[DFT-r2SCAN] Al2NP [#8], uniaxial strain ε = -3% along [100]: cell volume per atom = 14.4 Å³/atom
[rVV10] β-AuSe [C2/m], +1% uniaxial strain along [001]: cell volume per atom = 24.3 Å³/atom [observed: unstrained AuSe (C2/m): volume = 23.02 Å³/atom (diffraction)]
[SevenNet-l3i5 (machine-learned potential)] MgAg2SnTe4 [#121]: cell volume per atom = 34.5 Å³/atom
[CHGNet 0.3.0 (machine-learned potential)] B2 MnRh: cell volume per atom = 14.0 Å³/atom [observed: volume = 14.20 Å³/atom (diffraction)]